r2SCAN run on MgCo2O4 (magnesium cobalt oxide) in No. 227, (100) facet, without spin polarization (remark: may be polar) finished: surface energy σ = 2.18 J m-2
r2SCAN+U run on Cs4FeRuO6 in Amm2 (remark: the magnetic order is undecided) finished: maximum atomic magnetic moment μ_max = 3.71 Bohr magnetons, saturation magnetization = 0.19 T, absolute spin polarisation at the Fermi level = 100 %, energy gain of the FM state over the most stable alternative spin configuration = -13 meV per magnetic atom
Boltzmann equation in the hybrid HSE06 run on NiCo2(AsO4)2 in No. 12, temperature: 300 finished: HSE06-BTE average phonon linewidth normalized by frequency at 300 K = 1.73 %, κC/(κP + κC) at 300 K (phonon BTE, HSE06) = 3.93 %
r2SCAN run on GaAlN2 in P3m1 finished: mass density = 4.75 g/cm3, decomposition energy ΔEd (compound minus competing phases) = 9 meV per atom, E_coh = 5.13 eV/atom
r2SCAN run on HgBe2Te3 (mercury beryllium telluride) in No. 44 finished: G = 29 GPa, Young's modulus E = 74 GPa
r2SCAN run on K6O (potassium oxide) in No. 176 finished: ΔEf = -0.51 eV/atom
PBEsol run on Sr2C3 (strontium carbide) in No. 220 finished: mass density = 4.01 g/cm3, decomposition energy ΔEd (compound minus competing phases) = 126 meV per atom, electronic density of states at the Fermi level N(EF) = 0.27 per eV per atom
r2SCAN run on Pd3S2 (palladium sulfide) in No. 155 finished: ΔEf = -0.28 eV/atom
GLLB-SC run on CoBO3 in R-3c finished: calculated Eg,dir − Eg (GLLB-SC) = 0.07 eV
r2SCAN run on Zr3TiNbBeB9 in No. 156 finished: magnetic moment per atom = 0.00 Bohr magnetons per atom
r2SCAN+D4 run on monoclinic VTe2 in No. 12 finished: G = 17 GPa, Young's modulus E = 42 GPa
r2SCANh run on Li7Nb7WO24 (lithium niobium tungsten oxide) in No. 146 finished: static dielectric constant = 20.3
r2SCAN run on Mg6Se5S in No. 12 finished: B0 = 69 GPa
r2SCAN+U run on Ba6Fe4Ga2Si3O21 in No. 3 finished: mass density = 4.69 g/cm3, decomposition energy ΔEd (compound minus competing phases) = 37 meV per atom
G₀W₀@r2SCAN run on BeAl2C2 (beryllium aluminum carbide) in No. 115 finished: calculated lowest direct energy gap at the G0W0 level including spin–orbit interaction = 2.48 eV, calculated energy difference between the lowest direct and fundamental quasiparticle gaps (G₀W₀ including spin–orbit coupling) = 0.19 eV
HSE06 run on Zn2(SeO3)F2 in No. 62 finished: calculated Eg = 6.08 eV
HSE06 run on YbMg2Nb6O11 (ytterbium magnesium niobium oxide) in No. 164 finished: calculated Eg = 0.00 eV
r2SCAN+rVV10 run on Zr2Se5S in No. 6 finished: G = 23 GPa, Young's modulus E = 58 GPa
Boltzmann equation in r2SCAN+U run on Al2WO6 in P42/mnm, temperature: 300, grain: 20 finished: average lattice thermal conductivity at 300 K from the Boltzmann transport equation with r2SCAN+U = 15.33 W m⁻¹ K⁻¹, smallest principal value of the lattice thermal conductivity tensor at 300 K from the Boltzmann transport equation with r²SCAN+U = 14.43 W m⁻¹ K⁻¹, κ_lat anisotropy ratio (max/min) at 300 K from BTE calculations using r2SCAN with a Hubbard U correction = 1.09, average frequency-normalised phonon broadening at 300 K from r2SCAN+U Boltzmann transport calculations = 1.30 %, κC/(κP + κC) at T = 300 K (r2SCAN+U phonon BTE) = 4.00 %, average κ_lat (r2SCAN+U, 300 K, grain size 20 nm) = 5.4 W m⁻¹ K⁻¹
r2SCAN+U run on Cr2RuO6 (chromium ruthenium oxide) in No. 136 finished: G = 106 GPa, Young's modulus E = 276 GPa
r2SCAN run on Co2MnSn in Fm-3m (remark: the magnetic order is undecided) finished: magnetic moment per atom = 1.30 Bohr magnetons per atom [measured: saturation moment per atom = 1.27 μB (saturation magnetisation)]
r2SCAN+rVV10 run on ThOTe in No. 129 finished: magnetic moment per atom = 0.00 Bohr magnetons per atom
Boltzmann equation in r2SCAN+U run on Mg4NiO5 (magnesium nickel oxide) in No. 166, temperature: 300 (remark: without scattering by spins) finished: average lattice thermal conductivity at 300 K (r2SCAN+U) = 20.8 W m⁻¹ K⁻¹, smallest principal value of the lattice thermal conductivity tensor at 300 K from the Boltzmann transport equation with r²SCAN+U = 12.46 W m⁻¹ K⁻¹, κ_lat anisotropy ratio (max/min) at 300 K from BTE calculations using r2SCAN with a Hubbard U correction = 2.00
HSE06 run on Pb3As4O9 in No. 146 finished: cell volume per atom = 22.4 Å3/atom
AMSET without the carriers' screening of phonons (r2SCAN's bands fitted to HSE06's, with spin-orbit coupling) run on Bi4Te3S3 in No. 160 finished: AMSET-calculated mobility at 600 K for an electron concentration of 10¹⁹ cm⁻³ = 20 cm²/Vs
r2SCAN run on Nb-Zn-Ga compound Nb4ZnGa9 in No. 65, spin-orbit: if heavy finished: logarithmic moment ω_log of the Eliashberg spectral function at the r2SCAN level, after any spin-orbit correction = 16.0 meV, clean-limit London penetration depth (r2SCAN, with any spin-orbit correction) = 90 nm, r2SCAN superconducting coherence length in the clean limit, including any spin-orbit correction = 121 nm, r2SCAN Fermi-surface spread of the superconducting gap Δk, including any spin-orbit correction = 63 %, electron–phonon coupling constant times mean square phonon energy (r2SCAN, including any spin–orbit correction) = 209 meV²
r2SCAN run on Sn3SbO8 in No. 71 finished: magnetic moment per atom = 0.00 Bohr magnetons per atom
DD-r2SCANH with spin-orbit coupling run on KVWO6 (potassium vanadium tungsten oxide) in No. 33 finished: calculated Eg = 4.44 eV
PBEsol run on CuNb3O8 (copper niobium oxide) in No. 1 finished: G = 41 GPa, Young's modulus E = 114 GPa
G₀W₀@r2SCAN run on Cu2ZnGaAlSe5 in No. 1, start: r²SCAN finished: lowest direct r2SCAN+G0W0 bandgap = 1.38 eV, Eg,dir − Eg (G0W0 on r2SCAN) = 0.00 eV
r2SCAN run on Tl5AlO4 (thallium aluminum oxide) in No. 14 finished: ΔEf = -1.29 eV/atom
PBEsol run on Mo2Si3 (molybdenum silicide) in No. 139 finished: ΔEf = -0.40 eV/atom